{"compound": "MgLaNi2S6", "space_group": "Fm-3m", "method": "PET-OMat-S (machine-learned potential)", "remark": "without LO-TO splitting", "top zone-centre optical mode [1/cm]": 394}
{"compound": "LaRu3GeSi", "space_group": "P63/mmc", "method": "SevenNet-l3i5 (machine-learned potential)", "remark": "without LO-TO splitting", "top zone-centre optical mode [1/cm]": 404}
{"compound": "Hf3TaC4", "space_group": "P4/mmm", "method": "PET-MAD-S 1.6 (machine-learned potential)", "remark": "without LO-TO splitting", "top zone-centre optical mode [1/cm]": 628}
{"compound": "Sr3CdF8", "space_group": "Pm-3m", "method": "GGA-PBE", "remark": "without LO-TO splitting", "top zone-centre optical mode [1/cm]": 350}
{"compound": "rock-salt TiN", "space_group": "Fm-3m", "system": "[110]–[001] shear strain: +3.6%", "method": "MEAM (force field)", "remark": "without LO-TO splitting", "top zone-centre optical mode [1/cm]": 480}
{"compound": "1T-TaSe2", "system": "(0001) biaxial strain, ε = -2%", "method": "PBE+D3(BJ)", "remark": "without LO-TO splitting", "top zone-centre optical mode [1/cm]": 276}
{"compound": "Nb3CP2", "space_group": "R32", "method": "GGA-PBEsol", "remark": "without LO-TO splitting", "top zone-centre optical mode [1/cm]": 419}
{"compound": "CsCl-type RuAl", "system": "under 4 GPa", "method": "r²SCAN", "remark": "without LO-TO splitting", "top zone-centre optical mode [1/cm]": 335}
{"compound": "Zn6S2Se3Te", "space_group": "P3m1", "method": "Stillinger-Weber (force field)", "remark": "without LO-TO splitting", "top zone-centre optical mode [1/cm]": 446}
{"compound": "TeSe3", "space_group": "P4/mmm", "method": "r²SCAN", "remark": "without LO-TO splitting", "top zone-centre optical mode [1/cm]": 160}
{"compound": "Li2MgZrO4", "space_group": "I-4m2", "system": "+1.6% [001] uniaxial strain", "method": "PET-MAD-S 1.6 (machine-learned potential)", "remark": "without LO-TO splitting", "top zone-centre optical mode [1/cm]": 539}
{"compound": "GeSi3O8", "space_group": "Immm", "system": "-1.5% biaxial strain in the (001) plane", "method": "GGA-PBEsol", "remark": "without LO-TO splitting", "top zone-centre optical mode [1/cm]": 935}
{"compound": "Cs2NaFeF6", "space_group": "Fm-3m", "method": "GGA-PBEsol", "remark": "without LO-TO splitting", "top zone-centre optical mode [1/cm]": 483}
{"compound": "Co2FeSi", "space_group": "Fm-3m", "method": "r²SCAN", "remark": "without LO-TO splitting", "top zone-centre optical mode [1/cm]": 333}
{"compound": "CsCl-type MgAu", "system": "(111) biaxial strain, ε = +1.5%", "method": "GGA-PBE", "remark": "without LO-TO splitting", "top zone-centre optical mode [1/cm]": 196}
{"compound": "HfSi2Ge3", "space_group": "I-4m2", "method": "MACE-MPA-0 (machine-learned potential)", "remark": "doubtful: it relaxed to a cell whose proportions differ from the given one's by over 8%; without LO-TO splitting", "top zone-centre optical mode [1/cm]": 310}
{"compound": "SiTi", "space_group": "Fm-3m", "system": "-1% biaxial strain in the (001) plane", "method": "r²SCAN", "remark": "without LO-TO splitting", "top zone-centre optical mode [1/cm]": 417}
{"compound": "MoCo2", "space_group": "Fd-3m", "method": "SevenNet-0 (machine-learned potential)", "remark": "without LO-TO splitting", "top zone-centre optical mode [1/cm]": 397}
{"compound": "cubic ReO3", "space_group": "Pm-3m", "system": "biaxially strained by +1.5% in the (110) plane, cell otherwise fixed", "method": "PET-OMat-S (machine-learned potential)", "remark": "without LO-TO splitting", "top zone-centre optical mode [1/cm]": 643}
{"compound": "ScAlO3", "space_group": "R3c", "system": "under 4 GPa", "method": "rigid-ion Morse (force field)", "remark": "without LO-TO splitting", "top zone-centre optical mode [1/cm]": 846}
{"compound": "Rb2PbSnI6", "space_group": "P4/mmm", "system": "on the lattice of Cs2PbSnI6", "method": "PET-MAD-S 1.6 (machine-learned potential)", "remark": "without LO-TO splitting", "top zone-centre optical mode [1/cm]": 122}
{"compound": "TiC2O6", "space_group": "C2", "method": "SevenNet-l3i5 (machine-learned potential)", "remark": "without LO-TO splitting", "top zone-centre optical mode [1/cm]": 1097}
{"compound": "zinc-blende CdTe", "system": "(001) biaxial strain, ε = -1.2%", "method": "GGA-PBE", "remark": "without LO-TO splitting", "top zone-centre optical mode [1/cm]": 135, "experiment": "unstrained CdTe (F-43m): highest zone-centre phonon 141 cm⁻¹ (Raman scattering)"}
{"compound": "WMoTe4", "system": "two-dimensional crystal, -1% in-plane biaxial strain", "method": "SevenNet-l3i5 (machine-learned potential)", "remark": "without LO-TO splitting", "top zone-centre optical mode [1/cm]": 266}
{"compound": "GeHfN2", "space_group": "R-3m", "method": "optB88-vdW", "remark": "without LO-TO splitting", "top zone-centre optical mode [1/cm]": 559}
{"compound": "Ba3RhSbO7", "space_group": "I4mm", "method": "MACE-MPA-0 (machine-learned potential)", "remark": "without LO-TO splitting", "top zone-centre optical mode [1/cm]": 590}
{"compound": "ThTe2I2", "system": "two-dimensional crystal", "method": "GGA-PBEsol", "remark": "without LO-TO splitting", "top zone-centre optical mode [1/cm]": 205}
{"compound": "Ni2PAs", "space_group": "P-6m2", "method": "LDA", "remark": "without LO-TO splitting", "top zone-centre optical mode [1/cm]": 326}
{"compound": "SiGe", "space_group": "Pmma", "system": "biaxially strained by +2.4% in the (100) plane, cell otherwise fixed", "method": "GFN1-xTB (tight binding)", "remark": "without LO-TO splitting", "top zone-centre optical mode [1/cm]": 399, "experiment": "Si0.5Ge0.5 (diamond-type random alloy, Fd-3m): highest zone-centre phonon 490 cm⁻¹ (film, 300 K, Raman scattering)"}
{"compound": "Ba3SrZr2Pb2O12", "space_group": "I4mm", "method": "SevenNet-0 (machine-learned potential)", "remark": "without LO-TO splitting", "top zone-centre optical mode [1/cm]": 728}
{"compound": "GaAlSb2", "space_group": "R3m", "system": "-0.75% [0001] uniaxial strain", "method": "GGA-PBEsol", "remark": "without LO-TO splitting", "top zone-centre optical mode [1/cm]": 320}
{"compound": "Cr5NiTe6", "space_group": "P-3m1", "method": "PET-OMat-S (machine-learned potential)", "remark": "without LO-TO splitting", "top zone-centre optical mode [1/cm]": 197}